Computed values

CuThRbS$_3$ [Cmcm, no. 63]
functional: r²SCAN
ρ: 5.000 g/cm3
avg. NN distance r$_{NN}$: 2.591 Å
lattice parameter along the a axis: 4.102 Å
b: 14.57 Å
lattice parameter c: 10.60 Å
average distance from the Rb site to its 6 nearest neighbors: 3.431 Å
experiment: a = 4.089, b = 14.451, c = 10.532 Å (single crystal, single-crystal X-ray diffraction, on the paper's own axes)

Fe₂LaO₆Ru [#146]
functional: WC
remark: doubtful: it includes the strain energy of another functional's geometry
formation enthalpy: -1.69 eV per atom

Cu$_2$SiO$_4$ [I4$_1$/amd, no. 141], -0.75% strain applied along the [001] axis
functional: GGA-PBEsol
atomic volume: 10.5 Å³ per atom

Mn$_2$STe [R3m, no. 160], +0.75% [0001]/[11$\bar{2}$0] shear strain
functional: SevenNet-l3i5 (machine-learned potential)
total energy per atom referenced to zero strain: 0.050 meV per atom
shear stress: 0.081 GPa

SnAl$_4$SiO$_{10}$ [Amm2, no. 38]
functional: GGA-PBEsol
formation enthalpy: -2.70 eV per atom

Ti$_3$NbO$_8$ [C2/m, no. 12]
functional: GGA-PBE
remark: doubtful
density of states within about 0.4 eV of the Fermi energy: 0.353 states/eV per atom

PbHgTe$_2$ [P4/mmm, no. 123]
functional: vdW-DF2
remark: without LO-TO splitting
highest optical phonon frequency at Γ: 69 cm⁻¹

HgSO$_4$ [F$\bar{4}$3m, no. 216]
functional: HSE
calculated lowest direct bandgap: 3.576 eV

GaTe, two-dimensional (2D) nanosheet
functional: GGA-PBEsol
minimum optical phonon frequency ω$_{min}$ at the Γ point (imaginary modes negative): 43.50 cm⁻¹

HfZrH4 [R-3m]
functional: DFT-LDA
density of states within about 0.4 eV of the Fermi energy: 0.298 states/eV per atom

perovskite KMgF3 [Pm-3m]
functional: WC
VRH shear modulus G: 46.30 GPa
Hill-averaged Young's modulus: 114.1 GPa
c$_{11}$: 136.0 GPa
c$_{12}$: 38.43 GPa
c$_{44}$: 44.70 GPa
experiment: shear modulus = 48.86 GPa (perovskite, single crystal, 298 K, Hill average of single-crystal constants, ultrasonic pulse), C11 = 138.5 GPa (298 K, ultrasonic pulse superposition), C12 = 44.1 GPa (298 K, ultrasonic pulse superposition), C44 = 50 GPa (298 K, ultrasonic pulse superposition)

M'-YTaO4 [P2/c], +0.8% biaxial strain in the (001) plane
functional: HSE06@PBE
calculated lowest direct bandgap: 6.293 eV
experiment: unstrained YTaO4 (C2/c): optical gap = 5.0 eV (single crystal, absorption edge from Tauc plots of polarized transmittance)

In$_2$B$_3$N$_5$ [Fmm2, no. 42]
functional: rev-vdW-DF2
atomic volume: 11.5 Å³ per atom

CoF2 [P42/mnm]
functional: PBEsol+U
largest on-site spin moment: 2.729 μB
experiment: ordered moment = 2.57 μB (rutile, powder, for Co, neutron diffraction)

SiSn [Fm$\bar{3}$m, no. 225]
functional: vdW-DF-cx
formation enthalpy: 0.26 eV per atom

Ru$_2$BiRbO$_6$ [P4/mmm, no. 123]
functional: r²SCAN
formation enthalpy: -1.23 eV per atom